Computed values

## LaSc2ZnN (P4/mmm)
HSE06 hybrid DFT results
bulk modulus: 88 GPa

## Mn<sub>2</sub>B<sub>2</sub>Ga (Cmmm)
PET-OMat-S (machine-learned potential) results
bulk modulus: 181 GPa

## FeAuSb4 (P2/m)
PET-OMat-S (machine-learned potential) results
bulk modulus: 69 GPa

## Nb<sub>2</sub>Rh<sub>2</sub>TlSb (I-42d)
GGA-PBEsol results
bulk modulus: 169 GPa

## KInTe (Cmcm)
PET-MAD-S 1.6 (machine-learned potential) results
bulk modulus: 22 GPa

## Ca<sub>2</sub>Zr<sub>2</sub>N<sub>5</sub> (P4/mmm)
GGA-PBEsol results
bulk modulus: 121 GPa

## BaZnCdGa2 (Imm2), on the lattice of BaZnInGa2
PET-OMAD-S (machine-learned potential) results
bulk modulus: 45 GPa

## Co<sub>3</sub>CuNi<sub>4</sub> (P4/mmm)
SevenNet-0 (machine-learned potential) results
bulk modulus: 194 GPa

## WNi<sub>8</sub> (I4/mmm)
GGA-PBEsol results
bulk modulus: 249 GPa

## SrPdBr<sub>6</sub> (R-3)
r2SCAN meta-GGA results
bulk modulus: 24 GPa

## AgPbTeF (P4/nmm)
SevenNet-l3i5 (machine-learned potential) results
bulk modulus: 42 GPa

## CuCoCl<sub>3</sub>I (P1)
PET-OMat-S (machine-learned potential) results
bulk modulus: 6 GPa

## ordered Mg<sub>0.25</sub>Hg<sub>0.25</sub>Zn<sub>0.5</sub>Se<sub>0.5</sub>S<sub>0.5</sub> (Cm)
GGA-PBEsol results
bulk modulus: 60 GPa

## Ca<sub>2</sub>IrBiO<sub>6</sub> (R-3)
MACE-MPA-0 (machine-learned potential) results
bulk modulus: 108 GPa

## Zr<sub>4</sub>W (I4/m)
HSE06 hybrid DFT results
bulk modulus: 97 GPa

## Ti<sub>3</sub>CrAl<sub>2</sub>C<sub>2</sub> (P3m1)
SevenNet-0 (machine-learned potential) results
bulk modulus: 151 GPa

## TiW<sub>2</sub>Mo<sub>4</sub>Al (R3m), R3m ordered phase, 75% dissimilar pairs
PET-OMat-S (machine-learned potential) results
bulk modulus: 217 GPa

## Fe<sub>2</sub>IrB<sub>3</sub> (R32)
GGA-PBEsol results
bulk modulus: 318 GPa

## CsBe<sub>4</sub>Sb<sub>3</sub> (P4/mmm)
GGA-PBEsol results
bulk modulus: 37 GPa

## MnAlSn (P4/nmm)
PET-OMat-S (machine-learned potential) results
bulk modulus: 77 GPa

## LaPtPdIn (P6<sub>3</sub>mc)
MACE-MPA-0 (machine-learned potential) results
bulk modulus: 73 GPa

## CsLiTeBr<sub>4</sub>Cl<sub>2</sub> (C2)
MACE-MPA-0+D3(BJ) (machine-learned potential) results
bulk modulus: 12 GPa

## Nb<sub>2</sub>Pb (I4/mmm)
GGA-PBEsol results
bulk modulus: 153 GPa

## ordered Hf<sub>1.5</sub>Ti<sub>0.5</sub>BiAs (P-6m2)
PET-MAD-S 1.6 (machine-learned potential) results
bulk modulus: 105 GPa

## HfMnGa (I4mm)
GGA-PBEsol results
bulk modulus: 161 GPa

## NaICl<sub>2</sub> (P6<sub>3</sub>/mmc)
SOGGA11 results
bulk modulus: 14 GPa

## Rb4ZrTiSb4 (I222)
r2SCAN meta-GGA results
bulk modulus: 17 GPa

## Mn3FeNi4 (P4/mmm)
rVV10 results
bulk modulus: 162 GPa

## B2 TiCo
GGA-PBEsol results
bulk modulus: 178 GPa
experiment: bulk modulus 154 GPa

## Ti<sub>5</sub>In (Cmmm)
PET-MAD-S 1.6 (machine-learned potential) results
bulk modulus: 99 GPa

## Zr2VAu (P4/mmm)
GGA-PBEsol results
bulk modulus: 140 GPa

## Nb<sub>9</sub>S<sub>8</sub> (P1)
PET-OMat-S (machine-learned potential) results
bulk modulus: 108 GPa